When SnZrBa2O6 (space group P4/mmm, no. 123) (+2.4% (110) biaxial strain) is calculated with GW (G0W0 from PBE), the theoretical E_g (direct) is 4.897 eV. As measured, unstrained BaZr0.5Sn0.5O3 (alloy, Pm-3m) has a band gap of 4.2 eV (UV-vis diffuse reflectance at room temperature).
We ran hybrid DFT (HSE06) on Cu2GaAlO4 (space group P-3m1) and found that its theoretical E_g (direct) is 4.095 eV.
We ran HSE06@PBE on Zr2SiN4 (space group Pm, no. 6) and found that its theoretical E_g (direct) is 3.275 eV.
When GeSiO4 (space group Cmmm) is calculated with DFT-PBEsol, the theoretical E_g (direct) is 3.040 eV.